DFT results

Zn2InAl3O8 (Cm), neutral O vacancy (site 2 of 8), 28-atom cell, from the pure elements
functional: LDA
remark: doubtful: it includes the strain energy of another functional's geometry
formation energy E_f: 5.37 eV

AlBN2 (P3m1), neutral B-on-N antisite (next to 1 Al and 3 B), 36-atom cell, from the pure elements
functional: LDA
remark: doubtful: it includes the strain energy of another functional's geometry
formation energy E_f: 5.30 eV

Mn3Ga (P6_3/mmc)
functional: LDA
formation energy per atom: -0.01 eV atom⁻¹

Ta3WN4 (P-6m2)
functional: PBE
near-Fermi-level density of states (DOS, window half-width ≈ 0.4 eV): 0.258 states/eV per atom

γ′-TiNi3(111) surface, 6.2 Å film
functional: r²SCAN
E_vac − EF: 4.87 eV

MgZnCd4O6 (C2)
functional: revPBE+D3(BJ)
remark: doubtful: it includes the strain energy of another functional's geometry
mixing energy relative to MgZn5O6 and MgCd5O6 in the C2 structure: 6.578 meV atom⁻¹

PtSeTe(11-20) surface (P3m1), 3.9 Å film
functional: PBE
remark: doubtful: it includes the strain energy of another functional's geometry
surface energy σ: 0.57 J/m²

Cd2HgSeTe2 (P3m1), (11-20) surface, 9.0 Å film
functional: PBEsol+D3
IP: 5.26 eV

Pb4SnS4Se (I4mm)
functional: PET-MAD-S 1.6 (machine-learned potential)
softest optical mode frequency at q = 0 (negative if unstable): -111.6 1/cm

ZrTiO4(001) surface (P2_1), 15.4 Å film
functional: r2SCAN+rVV10
IP: 4.41 eV

Al2TeSe (R3m), neutral Se monovacancy, 28-atom cell
functional: PBE+D3(BJ)
average outward relaxation of the first-neighbor shell around the defect: -0.304 Å
largest displacement of a host atom: 0.342 Å

TaPO5 (P4/nmm)
functional: PBE
calculated density: 5.645 g cm⁻³
⟨dNN⟩: 1.622 Å
lattice parameter a: 6.514 Å
c: 4.047 Å
avg. NN distance (Ta): 1.826 Å

GaAlBi2 (P3m1), (11-20) surface, 6.7 Å film
functional: PBEsol
⟨dNN⟩: 2.730 Å
slab thickness between the outermost nuclei: 5.011 Å
closest atom–atom distance: 2.713 Å

BaSrPt2Sb6 (C2), neutral Pt monovacancy (site 2 of 2), 30-atom cell, from the pure elements
functional: PBEsol
remark: doubtful: it includes the strain energy of another functional's geometry
formation energy E_f: 0.77 eV

HfTiNbN3(110) surface (I4mm), 8.7 Å film
functional: PBE
computed bandgap: 0.00 eV

HfZr2N3(10-10) surface (P-3m1), 8.4 Å film
functional: PBE
E_vac − EF: 3.77 eV

HfVO4 (P2_1)
functional: vdW-DF-cx
maximum spin magnetic moment on a single atom: 0.989 μ_B

AlInO3 (P63/mmc), (10-10) surface, 8.5 Å film
functional: optB88-vdW
CBM depth below vacuum: 4.66 eV

CuPt-ordered InGaAs2(11-20) surface, 8.4 Å film
functional: r²SCAN
IP: 5.20 eV

rutile GeO2(100) surface (P4_2/mnm), 4.5 Å film
functional: WC
remark: doubtful: it includes the strain energy of another functional's geometry
surface energy σ: 0.97 J/m²

ZrVMnOs(110) surface (F-43m), 8.8 Å film
functional: PBE
remark: doubtful
⟨dNN⟩: 2.490 Å
slab thickness between the outermost nuclei: 7.123 Å
closest atom–atom distance: 2.396 Å

In4AlN2Sb3 (Cm), Se substituting for Sb (next to 4 In), 1 in 9
functional: PBE
lattice parameter a: 7.170 Å
unit cell dimension b: 4.140 Å
c: 17.74 Å
average distance from the dopant site to its 4 nearest neighbors: 2.740 Å
relative change in mean atomic volume: -0.590 %

GeSb2Te4 (R-3m)
functional: r²SCAN
near-Fermi-level density of states (DOS, window half-width ≈ 0.4 eV): 0.433 states/eV per atom

cubic K2SiF6 (Fm-3m), (110) surface, 5.7 Å film
functional: PBE0@PBE
computed bandgap: 9.66 eV
lab value: bulk K2SiF6 (Fm-3m): optical gap = 9.6 eV (powder, 7.3 K, exciton peak in synchrotron VUV luminescence excitation spectrum)